Computed values

PdPt7 (Fm-3m) | r2SCAN meta-GGA | energy of formation 0.0 eV/atom
B2 SmRh | r2SCAN meta-GGA | energy of formation -0.8 eV/atom
La2MgO4 (P42/ncm) | r2SCAN meta-GGA | energy of formation -3.4 eV/atom
Zr2Co (I4/mcm) | DFT (PBEsol) | energy of formation -0.3 eV/atom; vs experiment: formation enthalpy = -79.3 kJ/mol, or -0.274 eV per atom (by direct synthesis calorimetry)
germanium(II) sulfide (C2/m) | r2SCAN+rVV10 | energy of formation -0.3 eV/atom; vs experiment: GeS (Pnma): formation enthalpy = -69 kJ/mol (298 K)
Na2PtTe2 (Cmc21) | r2SCAN meta-GGA | energy of formation -0.8 eV/atom
CuAl2SiP3Se (Pmn2_1) | r2SCAN meta-GGA | energy of formation -0.5 eV/atom
KTbGeS4 (P21) | r2SCAN meta-GGA | energy of formation -1.5 eV/atom
Zr5Ge3B (P-1) | r2SCAN meta-GGA | energy of formation -0.8 eV/atom
UMoB4 (P6/mmm) | DFT (PBE) | energy of formation -0.5 eV/atom
Hf2PS2 (P-3m1) | r2SCAN meta-GGA | energy of formation -1.6 eV/atom
cubic caesium lithium molybdate | r2SCAN meta-GGA | energy of formation -2.3 eV/atom
CaMg2GaN3 (P6_3mc) | r2SCAN meta-GGA | energy of formation -0.9 eV/atom
germanium(II) telluride (P6_3mc) | r2SCAN+rVV10 | energy of formation 0.0 eV/atom; vs experiment: GeTe (R3m): formation enthalpy = -7.8 kcal/mol (298 K)
SnNbSe2 (P-6m2) | r2SCAN meta-GGA | energy of formation -0.8 eV/atom
Rb2AgVS4 (Fddd) | r2SCAN+rVV10 | energy of formation -1.1 eV/atom